Simulation summary

HSE12 run on Ga3P2As in P-4m2, on the lattice of In3P2As finished: theoretical band gap = 0.6 eV
PET-OMat-S+D3(BJ) (machine-learned potential) run on Na2CaO2 in P-3m1 finished: lowest optical phonon at the zone centre (negative if imaginary) = 174.1 cm⁻¹, mean lattice thermal conductivity at 300 K = 6.717 W/(m K), lattice thermal conductivity across the c axis at 300 K = 7.035 W/(m K), lattice thermal conductivity along the c axis at 300 K = 6.081 W/(m K), mean lattice thermal conductivity at 300 K with a single isotope of each element = 6.740 W/(m K)
rVV10 run on ScHBrI in R3m finished: hole mass (harmonic mean over directions) = 0.857 m_e, shear modulus (Hill average) = 17.09 GPa, Young's modulus (Hill average) = 43.74 GPa, elastic constant C11 = 96.92 GPa, elastic constant C12 = 30.95 GPa
GGA-PBEsol run on ordered PbZr0.5Ti0.5O3 in Cm finished: volume = 14 Å³/atom
r2SCAN-L run on ordered Y3MgAl0.5In1.5 in I4mm finished: density of states within about 0.4 eV of the Fermi level = 0.652 states/eV per atom
MACE-MPA-0 (machine-learned potential) run on MoIr4Al5 in P4/mmm finished: lowest optical phonon at the zone centre (negative if imaginary) = 58.94 cm⁻¹
GGA-PBEsol run on Ag1 Ge1 Se4 Tl1 in I-4 finished: formation energy = -0.2 eV/atom
r2SCAN meta-GGA run on In1 Sc1 Zr4 in Cmmm finished: lowest optical phonon at the zone centre (negative if imaginary) = 99.22 cm⁻¹
r2SCAN meta-GGA run on In1 Ir1 Y2 in P4/mmm finished: lattice constant a = 3.469 Å, lattice constant c = 7.789 Å, density = 8.591 g/cm³, mean distance to the nearest neighbour = 3.050 Å
GGA-PBEsol run on Al1 O2 Pd1 in R-3m finished: volume = 10 Å³/atom
DFT-LDA run on Bi1 La1 Rb2 S1 Te3 in Pm finished: formation energy = -1.1 eV/atom
GGA-PBEsol run on ordered Na1.25Li0.75S in Pm (remark: doubtful: the cell and its end members may not have kept one structure) finished: energy of mixing from Li2S and Na2S in the Pnma structure = 7.343 meV/atom
r2SCAN meta-GGA run on ordered Mg0.4Cd0.6Se0.6Te0.4 in R3m, -3.6% uniaxial deformation along [0001] finished: energy relative to the unstrained cell = 6.855 meV/atom, uniaxial stress, positive in tension = -1.950 GPa
MACE-MPA-0 (machine-learned potential) run on Ga1 Ni2 Pd1 in P4/mmm, at the lattice parameters of PdNi2Al finished: lowest optical phonon at the zone centre (negative if imaginary) = 116.5 cm⁻¹
DFT-LDA run on Al1 Nb1 Ni1 Ru1 in I-4m2 finished: volume = 13 Å³/atom
GGA-PBEsol run on Au1 Mo1 V2 in P4/mmm, at the lattice parameters of Ti2MoAu finished: lowest optical phonon at the zone centre (negative if imaginary) = 95.71 cm⁻¹
r2SCAN meta-GGA run on Cl1 Cs3 F2 in P-3m1 finished: formation energy = -2.6 eV/atom
HSE06 hybrid DFT run on Cu2 Ga1 La1 in R-3m finished: bulk modulus = 73 GPa
SevenNet-0 (machine-learned potential) run on ordered Ga0.8Al0.2P0.4As0.6 in R3m finished: formation energy = -0.4 eV/atom
r2SCAN meta-GGA run on Al3 As1 B1 P3 in Pmm2, (001)-plane biaxial strain: -0.75% finished: lowest optical phonon at the zone centre (negative if imaginary) = 98.62 cm⁻¹
SevenNet-0 (machine-learned potential) run on beta-cobalt pyroarsenate, external pressure of 10 GPa finished: volume = 11 Å³/atom [measured: Co2As2O7 (P-1) at ambient pressure: volume 11.81 Å³/atom (295 K, diffraction)]
GGA-PBEsol run on PbSi6C in P3m1 finished: bulk modulus = 58 GPa
PET-OMAD-S (machine-learned potential) run on ordered ZnS0.5Se0.25Te0.25 in Cm finished: bulk modulus = 63 GPa
rSCAN run on Ga3InAs2Sb2 in Pmm2 finished: theoretical band gap = 0.0 eV